crystal & space group & case & functional & result & experimental value \\
\hline
AlSb & - & - & DFT (LDA) & Poisson's ratio (Voigt–Reuss–Hill average) 0.272; estimated Vickers hardness (empirical correlation) 4.588 GPa; speed of sound (longitudinal, polycrystalline) 4.726 km s⁻¹; speed of sound (shear waves, polycrystal) 2.646 km s⁻¹; θ$_D$^el 287.2 K & Poisson's ratio = 0.33 (zincblende), microindentation hardness = 400 kgf/mm² (zinc blende, 20 g load, PMT-3 microhardness tester), longitudinal speed of sound = 4.91 km/s, transverse speed of sound = 2.84 km/s, Debye temperature = 292 K (referred to 0 K) \\
LiF & Fm-3m & - & DFT-PBEsol & Poisson's ratio (Voigt–Reuss–Hill average) 0.209; speed of sound (longitudinal, polycrystalline) 7.382 km s⁻¹; speed of sound (shear waves, polycrystal) 4.477 km s⁻¹; θ$_D$^el 735.9 K & Poisson's ratio = 0.214, longitudinal speed of sound = 7.15 km/s (rock salt, polycrystal), transverse speed of sound = 4.301 km/s (rock salt, 295 K, adiabatic, Hill average from single-crystal constants, ultrasonic pulse), Debye temperature = 732 K (calorimetric, low-temperature limit) \\
AuCu3-type In$_3$Y & Pm$\bar{3}$m & - & DFT (r2SCAN) & Poisson's ratio (Voigt–Reuss–Hill average) 0.296; speed of sound (longitudinal, polycrystalline) 3.664 km s⁻¹; speed of sound (shear waves, polycrystal) 1.972 km s⁻¹; θ$_D$^el 225.3 K & - \\
Mo$_3$Nb & Cmmm & - & DFT-PBEsol & Poisson's ratio (Voigt–Reuss–Hill average) 0.312; speed of sound (longitudinal, polycrystalline) 6.329 km s⁻¹; speed of sound (shear waves, polycrystal) 3.309 km s⁻¹; θ$_D$^el 439.1 K & - \\
B1 CsCl & - & - & DFT-PBE & Poisson's ratio (Voigt–Reuss–Hill average) 0.289; speed of sound (longitudinal, polycrystalline) 2.656 km s⁻¹; speed of sound (shear waves, polycrystal) 1.447 km s⁻¹; θ$_D$^el 136.1 K & CsCl (CsCl type, Pm-3m): longitudinal speed of sound = 2.809 km/s (298 K, Hill average from single-crystal constants, ultrasonic pulse), transverse speed of sound = 1.586 km/s (298 K, Hill average from single-crystal constants, ultrasonic pulse); CsCl (Pm-3m): Debye temperature = 175 K; CsCl (cubic, Pm-3m): Poisson's ratio = 0.27 (293 K, polycrystal average from single-crystal data) \\
L12 TaRh3 & Pm-3m & - & PET-OMAD-S (machine-learned potential) & Poisson's ratio (Voigt–Reuss–Hill average) 0.262; speed of sound (longitudinal, polycrystalline) 5.728 km s⁻¹; speed of sound (shear waves, polycrystal) 3.251 km s⁻¹; θ$_D$^el 444.5 K & - \\
CuS2 & Pa-3 & - & DFT-PBEsol & Poisson's ratio (Voigt–Reuss–Hill average) 0.311; speed of sound (longitudinal, polycrystalline) 5.697 km s⁻¹; speed of sound (shear waves, polycrystal) 2.985 km s⁻¹; θ$_D$^el 398.6 K & Debye temperature = 388 K (calorimetric, low-temperature specific heat) \\
rock salt InN & Fm$\bar{3}$m & - & DFT-PBEsol & Poisson's ratio (Voigt–Reuss–Hill average) 0.256; speed of sound (longitudinal, polycrystalline) 6.106 km s⁻¹; speed of sound (shear waves, polycrystal) 3.498 km s⁻¹; θ$_D$^el 498.6 K; near-Fermi-level density of states (DOS, window half-width ≈ 0.4 eV) 0.029 states/eV per atom & InN (P63mc): Debye temperature = 674 K (300 K) \\
C & Fd-3m & at 4 GPa & DFT-PBEsol & Poisson's ratio (Voigt–Reuss–Hill average) 0.085; speed of sound (longitudinal, polycrystalline) 18.14 km s⁻¹; speed of sound (shear waves, polycrystal) 12.22 km s⁻¹; θ$_D$^el 2240 K & C (cubic, Fd-3m) at ambient pressure: longitudinal speed of sound = 18.2 km/s, transverse speed of sound = 12.304 km/s (0 K); C (diamond, Fd-3m) at ambient pressure: Poisson's ratio = 0.069 (CVD diamond), Debye temperature = 1860 K \\
rock-salt SrS & Fm-3m & -1.5% biaxial strain in the (001) plane & DFT-PBEsol & Poisson's ratio (Voigt–Reuss–Hill average) 0.246; speed of sound (longitudinal, polycrystalline) 5.302 km s⁻¹; speed of sound (shear waves, polycrystal) 3.078 km s⁻¹; θ$_D$^el 343.7 K & - \\
B2 IrAl & Pm-3m & - & PET-OMAD-S (machine-learned potential) & Poisson's ratio (Voigt–Reuss–Hill average) 0.285; speed of sound (longitudinal, polycrystalline) 5.271 km s⁻¹; speed of sound (shear waves, polycrystal) 2.888 km s⁻¹; θ$_D$^el 404.1 K & - \\
rock salt LiCl & - & - & PET-OMAD-S (machine-learned potential) & Poisson's ratio (Voigt–Reuss–Hill average) 0.221; speed of sound (longitudinal, polycrystalline) 5.484 km s⁻¹; speed of sound (shear waves, polycrystal) 3.283 km s⁻¹; θ$_D$^el 427.1 K & Poisson's ratio = 0.245 (298 K), longitudinal speed of sound = 5.26 km/s (298 K), transverse speed of sound = 3.058 km/s (298 K), Debye temperature = 422 K (calorimetric, limit T to 0 K) \\